Simulation summary

| crystal | space group | system | functional | remark | result | lab value |
|---|---|---|---|---|---|---|
| Fe1 Na2 O3 | Cmc2$_{1}$ | +1% equibiaxial strain in (001) | PW91 | doubtful: the gap is so narrow that the bands may be inverted | reciprocal of the direction-averaged inverse hole effective mass 1.737 mₑ | - |
| Ag2HgI4 | I-4 | -1.2% biaxial strain in the (001) plane | PET-OMat-S (machine-learned potential) | - | strain energy 0.513 meV atom⁻¹; half-trace of the in-plane stress tensor (compression negative) -0.178 GPa | - |
| anti-K2NiF4-type Ca$_{4}$Bi$_{2}$O | - | - | PBE0@PBE | - | computed band-gap energy 2.2 eV | - |
| Al1 Ga3 O6 | R3 | -0.8% equibiaxial strain in (0001) | HSE06@PBE | - | computed minimum vertical band gap 5.465 eV | Al0.5Ga1.5O3 (alloy, monoclinic beta, C2/m): band gap 5.15 eV (film, XPS energy loss onset) |
| S3 Se1 W2 | P3m1 | - | GW (G0W0@PBEsol) | - | computed minimum vertical band gap 1.903 eV | - |
| As1 Nb2 P3 | Cm | - | LAK | - | computed band-gap energy 0.0 eV | - |
| S6 Sn2 Zr1 | - | two-dimensional structure | DFT (PBEsol) | - | E$_{form}$ -0.8 eV atom⁻¹ | - |
| PtNi2 | I4/mmm | +1.6% uniaxial strain along [110] | r2SCAN meta-GGA | - | computed band-gap energy 0.0 eV | - |
| S2 Se4 Sn3 | R3 | P = 2 GPa | PBE+D3(BJ) | - | softest optical mode frequency at q = 0 (negative if unstable) 61.79 cm^-1 | - |
| Co3 Ga2 Mn3 | P$\bar{4}$m2 | - | DFT (PBEsol) | - | unit cell dimension a 3.545 angstrom; cell parameter along the c axis 7.388 angstrom; calculated density 8.604 g/cc; mean nearest-neighbor separation 2.507 angstrom | - |
| SrHfZn2 | P4/mmm | - | DFT (PBEsol) | - | density of states within about 0.2 eV of the Fermi energy 0.614 states/eV per atom | - |
| Al2 As3 Ga1 | Cmcm | - | DFT (PBE) | - | volume per atom 23 Å³ per atom | - |